r²SCAN gives intermetallic Y12Co6Bi [Im-3, No. 204] a number of interstitial electrons per formula unit of 1.43. Experimentally, KPuP2S7 (P21/c) has a volume of 24.21 Å³/atom (diffraction). r²SCAN gives KPuP2S7 [P21/c] an atomic volume of 24.9 Å³/atom. r²SCAN gives intermetallic Y2MgIr3Ga4 [P-4m2, No. 115] an atomic volume of 18.3 Å³/atom. r²SCAN gives intermetallic Mg2PtGa3 [P63/mmc, No. 194] an unscreened plasma frequency of 5.31 eV, a Fermi-surface rms average of v_F of 9.47 ×10⁵ m/s, a bulk resistivity × electron mean free path of 17.5 ×10⁻¹⁶ Ω m², a minimum plasma frequency of 5.25 eV, a maximum Drude plasma frequency of 5.34 eV and a ρλ product along the best axis of 16.5 ×10⁻¹⁶ Ω m². r2SCAN+rVV10 predicts that C10H18I2O4Sn [C2/c, No. 15] has a c-axis hole effective mass of 0.92 m₀. r²SCAN predicts that intermetallic MnNiRh3 [Pnma, No. 62] has a first-neighbor distance r(Ni–Rh) of 2.56 Å and a first-neighbor distance r(Mn–Rh) of 2.60 Å. r²SCAN predicts that NaLu(SeO4)2 [C2/m, No. 12] has a hole eff. mass (b direction) of 2.1 m₀ and a hole effective mass at 10° from the normal to the ab plane of 19 m₀. r²SCAN predicts that intermetallic Y3RuAu2 [P4/mmm, No. 123] has an imaginary dielectric function ε_2 (interband only) at 0.5 eV of 47, an imaginary dielectric function ε_2 (interband only) at 0.75 eV of 36, an imaginary dielectric function ε_2 (interband only) at 1 eV of 29, an imaginary dielectric function ε_2 (interband only) at 1.25 eV of 19, an imaginary dielectric function ε_2 (interband only) at 1.5 eV of 15 and an imaginary dielectric function ε_2 (interband only) at 2 eV of 12. r²SCAN predicts that intermetallic CaYGa3 [Cmcm, No. 63] has a minimum Ga–Ga interatomic distance of 2.42 Å, a first-neighbor distance r(Y–Ga) of 3.03 Å and a first-neighbor distance r(Ca–Ga) of 3.25 Å. r²SCAN gives Nb3CSb [Cmcm, No. 63] an unscreened free-electron (Drude) plasma energy of 3.66 eV, a minimum Drude plasma frequency over polarization directions of 3.03 eV, an energy of the lowest plasmon mode of 19.91 eV, a solar absorptance α_s (opaque) of 42 %, a visible light transmittance of a 10 nm film of 22 % and a hyperbolic window width of 0.00 eV. r²SCAN gives Ni4PtGa3 [Pmma] an average QTAIM atomic volume of Ni of 11.3 Å^3, an average QTAIM atomic volume of Pt of 17.7 Å^3 and an average QTAIM atomic volume of Ga of 11.7 Å^3. r2SCAN+rVV10 gives yttrium tin arsenide (Y2SnAs) [Cmcm, No. 63] an average QTAIM atomic volume of Y of 16.8 Å^3, an average QTAIM atomic volume of Sn of 34.7 Å^3 and an average QTAIM atomic volume of As of 35.7 Å^3. r²SCAN predicts that Ca2Ni4Ge3Sb [P-4m2, No. 115] has a hyperbolic window width of 0.10 eV and an absorptive part ε_2 of the interband dielectric function averaged from 800 to 2500 nm of 37. r²SCAN gives La2ScRh4As3 [P-4m2] an elastic tensor component C11 of 189 GPa, an elastic tensor component C12 of 97.0 GPa, an elastic tensor component C13 of 111 GPa, an elastic tensor component C33 of 182 GPa, an elastic tensor component C44 of 32.8 GPa and an elastic tensor component C66 of 77.0 GPa. HSE06 predicts that cesium neodymium neptunium oxide (Cs2NdNpO6) [Fm-3m, No. 225] (remark: 4f levels left out) has a calculated bandgap energy of 3.03 eV. r²SCAN predicts that Pd8Pt2Ge [C2/m] has an unscreened plasma frequency of 3.67 eV, a Fermi-surface rms average of v_F of 2.63 ×10⁵ m/s, a bulk resistivity × electron mean free path of 11.6 ×10⁻¹⁶ Ω m², a minimum plasma frequency of 3.24 eV, a maximum Drude plasma frequency of 3.89 eV and a ρλ product along the best axis of 10.4 ×10⁻¹⁶ Ω m². r2SCAN+rVV10 predicts that CaSO4·2H2O [C2/c] has a hole effective mass at 17° from the c axis of 7.3 m₀, a hole mass 17° off the bc-plane normal of 21 m₀ and a hole eff. mass (b direction) of 44 m₀. r²SCAN gives Cs3La(AsO4)2 [P-3m1] a magnitude of C_Q(As) of 44.4 MHz and a maximum arsenic nuclear quadrupole resonance (NQR) frequency of 22.2 MHz. r²SCAN predicts that intermetallic NdAu2In4 [Pnma, No. 62] has an electron occupation of the 5p subshell per indium atom of 2.1 and an E_F-referenced center of mass of the occupied In 5p partial DOS of -3.42 eV. r²SCAN predicts that intermetallic Sc8CoAg2 [C2/m, No. 12] has an atomic volume of 21.3 Å³/atom. r2SCAN+rVV10 gives C4H8ClCuOS [P21/c, No. 14] an energy above hull (E_hull) of 141 meV per atom, an atomisation energy per atom of 4.10 eV/atom and a mass density of 2.13 g/cm3. r²SCAN predicts that Sr4YIn5 [P4/mmm] has an imaginary dielectric function ε_2 (interband only) at 0.5 eV of 74, an imaginary dielectric function ε_2 (interband only) at 0.75 eV of 26, an imaginary dielectric function ε_2 (interband only) at 1 eV of 18, an imaginary dielectric function ε_2 (interband only) at 1.25 eV of 18, an imaginary dielectric function ε_2 (interband only) at 1.5 eV of 17 and an imaginary dielectric function ε_2 (interband only) at 2 eV of 15. r²SCAN predicts that intermetallic La2Pt3ZnGa4 [P-4m2, No. 115] has an elastic tensor component C11 of 157 GPa, an elastic tensor component C12 of 83.7 GPa, an elastic tensor component C13 of 104 GPa, an elastic tensor component C33 of 155 GPa and an elastic tensor component C66 of 11.7 GPa. r²SCAN predicts that strontium platinum oxide (SrPt3O4) [Pm-3n, No. 223] has a reflectivity (450 nm) of 30 %, a reflectivity (550 nm) of 33 %, a reflectivity (633 nm) of 42 % and a reflectivity (650 nm) of 42 %. r²SCAN predicts that titanium nickel phosphide (Ti2NiP5) [Pnma, No. 62] (remark: metallic, and in good metals electrons carry most of the heat) has a K/G of 1.42, a longitudinal sound velocity of 7.90 km/s, a S-wave velocity V_S of 4.77 km/s, an average acoustic velocity of 5.27 km/s, a Θ_D of 646 K and an amorphous limit of the lattice thermal conductivity of 1.6 W/(m K). r²SCAN predicts that yttrium aluminum germanide (Y5AlGe5) [Cmcm, No. 63] has an electronic DOS at the Fermi energy of 0.45 per eV per atom. r2SCAN+rVV10 gives cesium yttrium actinium sulfide (Cs2YAcS4) [P2/m, No. 10] an effective electron mass in the b direction of 0.47 m₀, an effective electron mass at 12° to the a* axis of 0.54 m₀ and an effective mass m_n* for electrons 12° away from the c axis of 0.62 m₀. r²SCAN predicts that rubidium barium bismuth oxide (RbBa3BiO6) [R-3c, No. 167] has an electron occupation of the 6p subshell per bismuth atom of 1.2, a band center ε_6p − E_VBM of occupied Bi states of -3.03 eV, an electron occupation of the 2p subshell per oxygen atom of 5.2 and a band center ε_2p − E_VBM of occupied O states of -1.03 eV. r2SCAN+rVV10 predicts that KScTeSe [R3m] has an energy above hull (E_hull) of 16 meV per atom, an atomisation energy per atom of 4.26 eV/atom, a mass density of 4.21 g/cm3 and a ΔE_f with SOC of -1.667 eV/atom. HSE06 predicts that potassium cerium protactinium sulfide (K4Ce3PaS8) [R-3m, No. 166] has a calculated bandgap energy of 0.00 eV. r²SCAN gives Remeika phase Nd3Ir4Sn13 [Pm-3n, No. 223] an electronic DOS at the Fermi energy of 0.34 per eV per atom. r²SCAN predicts that the 119Sn Mössbauer spectrum of La3Rh4Sn4 [Immm] has a Sn isomer shift relative to CaSnO3 or SnO2 of 1.73 mm/s, a Sn Mössbauer ΔE_Q of -0.81 mm/s, a V_zz at the Sn nucleus of 9.59 ×10²¹ V/m² and a Sn quadrupolar asymmetry parameter η_Q of 0.37.